[optB88-vdW] Pt3STe3Se2 (#146): compression modulus = 54 GPa
[PBEsol] intermetallic HfZrMoPt (#99): compression modulus = 183 GPa
[PET-OMAD-S (machine-learned potential)] WC-type MoP: compression modulus = 218 GPa [experiment: bulk modulus = 213 GPa (WC-type hexagonal, powder, 300 K, high-pressure synchrotron XRD)]
[PET-MAD-S 1.6 (machine-learned potential)] AlB2P2Sb (#156): compression modulus = 101 GPa